Computed values

With r²SCAN+D3(BJ), we obtain for monoclinic C5H8F4N2O (space group C2/c) (pressure: 0.5 GPa) a unit-cell parameter a of 9.979 Å, a lattice parameter b of 10.46 Å, a c of 6.696 Å, a D_calc of 1.866 g/cm³, a mean distance to the closest neighbouring atom of 1.228 Å and a shortest center-to-vertex distance in the C coordination polyhedron of 1.090 Å. When C5H8F4N2O (C2/c) is measured, a = 10.33, b = 10.607, c = 6.864 Å (93 K, on the paper's own axes).

With DFT (r2SCAN), we obtain for monoclinic CuF4Ge (space group C2/c) a unit-cell parameter a of 7.139 Å, a lattice parameter b of 11.20 Å, a c of 5.086 Å, a D_calc of 4.341 g/cm³, a mean distance to the closest neighbouring atom of 1.905 Å and a β (conventional cell) of 127.0 degrees.

With DFT (r2SCAN), we obtain for tetragonal InN2Zr (space group P4/mmm) a unit-cell parameter a of 3.273 Å, a c of 4.731 Å, a D_calc of 7.667 g/cm³ and a mean distance to the closest neighbouring atom of 2.315 Å.

Calculations on tetragonal Cu2O2Sr (space group I4_1/amd) (+1.5% uniaxial strain parallel to [110]) with hybrid DFT (HSE06) yield a unit-cell parameter a of 5.530 Å, a c of 9.803 Å, a D_calc of 5.466 g/cm³, a mean distance to the closest neighbouring atom of 1.967 Å, a shortest center-to-vertex distance in the O coordination polyhedron of 1.846 Å and a longest O–neighbour distance in the first coordination sphere of 1.846 Å. In the lab, unstrained Cu2O2Sr (I41/amd) shows a = 5.48, c = 9.82 Å and a density of 5.54 g/cm³ (single crystal, X-ray density, X-ray diffraction).

With r²SCAN+D3(BJ), we obtain for 1T-niobium diselenide (-1.2% uniaxial strain parallel to [11-20]) a unit-cell parameter a of 3.479 Å, a c of 6.257 Å, a D_calc of 6.400 g/cm³, a mean distance to the closest neighbouring atom of 2.594 Å, a shortest center-to-vertex distance in the Nb coordination polyhedron of 2.594 Å and a longest Nb–neighbour distance in the first coordination sphere of 2.599 Å. When unstrained NbSe2 (CdI2 type, P-3m1) is measured, a = 3.53, c = 6.29 Å (listed with 1050 C). When unstrained NbSe2 (P63/mmc) is measured, the density is 6.28 g/cm³.

With HSE06+D3, we obtain for C7H7ClN2S (space group P-1) (at 2 GPa) a unit-cell parameter a of 5.109 Å, a lattice parameter b of 8.408 Å, a c of 8.805 Å, a D_calc of 1.688 g/cm³, a mean distance to the closest neighbouring atom of 1.179 Å and an average first-shell bond length around the Cl site of 1.717 Å.

With DFT (r2SCAN), we obtain for Sc3PS2 (space group C2/c) a unit-cell parameter a of 6.445 Å, a lattice parameter b of 11.15 Å, a c of 6.439 Å, a D_calc of 3.503 g/cm³, a mean distance to the closest neighbouring atom of 2.597 Å and a β (conventional cell) of 109.6 degrees.

With DFT (r2SCAN), we obtain for monoclinic Ag4ScSr2YZn4 (space group C2/m) a unit-cell parameter a of 17.05 Å, a lattice parameter b of 4.572 Å, a c of 7.931 Å, a D_calc of 6.078 g/cm³, a mean distance to the closest neighbouring atom of 2.817 Å and a β (conventional cell) of 117.7 degrees.

Calculations on rhombohedral barium chromate(V) (space group R-3m) ((10-10) biaxial strain, ε = +1.5%) with DFT (r2SCAN) yield a unit-cell parameter a of 5.701 Å, a c of 21.70 Å, a D_calc of 5.176 g/cm³, a mean distance to the closest neighbouring atom of 1.927 Å, a shortest center-to-vertex distance in the Ba coordination polyhedron of 2.656 Å and a longest Ba–neighbour distance in the first coordination sphere of 2.962 Å. Experiment gives unstrained Ba3Cr2O8 (hexagonal, R-3m) a density of 5.25 g/cm³ (298 K). Experiment gives unstrained Ba3Cr2O8 (rhombohedral R-3m, hexagonal axes) a = 5.742, c = 21.387 Å (300 K, hexagonal setting, powder neutron diffraction).

With HSE06+D3, we obtain for cubic tetrafluorosilane (space group I-43m) (remark: doubtful: two programs disagree under rVV10) a unit-cell parameter a of 5.427 Å. In the lab, it shows a = 5.41 Å (128 K).

Calculations on Sc3S (space group Cmcm) (+1.5% uniaxial strain along [010]) with DFT (r2SCAN) yield a unit-cell parameter a of 3.518 Å, a lattice parameter b of 11.12 Å, a c of 8.284 Å, a D_calc of 3.421 g/cm³, a mean distance to the closest neighbouring atom of 2.676 Å and a shortest center-to-vertex distance in the Sc coordination polyhedron of 2.673 Å.

With DFT (r2SCAN), we obtain for rhombohedral Ge5Sn2Te7 (space group R-3m) a unit-cell parameter a of 4.297 Å, a c of 73.96 Å, a D_calc of 6.291 g/cm³, a mean distance to the closest neighbouring atom of 3.022 Å, a shortest center-to-vertex distance in the Ge coordination polyhedron of 2.997 Å and a longest Ge–neighbour distance in the first coordination sphere of 3.006 Å.

Calculations on monoclinic In4O9Y2 (space group Cm) ((001) biaxial strain, ε = +1%) with DFT (r2SCAN) yield a unit-cell parameter a of 14.02 Å, a lattice parameter b of 3.400 Å, a c of 8.374 Å, a D_calc of 6.655 g/cm³, a mean distance to the closest neighbouring atom of 2.163 Å and a shortest center-to-vertex distance in the Y coordination polyhedron of 2.179 Å.

Calculations on monoclinic C8H18N4O6 (space group P2_1/c) (pressure: 2 GPa) with r²SCAN+D3(BJ) yield a unit-cell parameter a of 7.477 Å, a lattice parameter b of 6.246 Å, a c of 12.19 Å, a D_calc of 1.673 g/cm³, a mean distance to the closest neighbouring atom of 1.124 Å and a shortest center-to-vertex distance in the H coordination polyhedron of 1.017 Å. Experimentally, C8H18N4O6 (P21/c) has a = 7.74, b = 6.44, c = 13.54 Å (150 K, neutron diffraction structure, on the paper's own axes).

With DFT (r2SCAN), we obtain for rhombohedral AgNiSn6 (space group R-3) a unit-cell parameter a of 6.446 Å, a c of 16.13 Å, a D_calc of 7.544 g/cm³ and a mean distance to the closest neighbouring atom of 2.572 Å.

Calculations on tetragonal AlCCoFe2 (space group P4/mmm) with DFT (PBEsol) yield a unit-cell parameter a of 3.699 Å, a c of 3.696 Å, a D_calc of 6.881 g/cm³, a mean distance to the closest neighbouring atom of 2.002 Å, a shortest center-to-vertex distance in the Al coordination polyhedron of 2.615 Å and a longest Al–neighbour distance in the first coordination sphere of 2.616 Å.